C15 ZrZn2 [Fd-3m], at 6 GPa; r2SCAN; cell volume per atom 15.7 A^3/atom [expt.: ZrZn2 (Fd-3m) at ambient pressure: volume = 16.86 Å³/atom (diffraction)]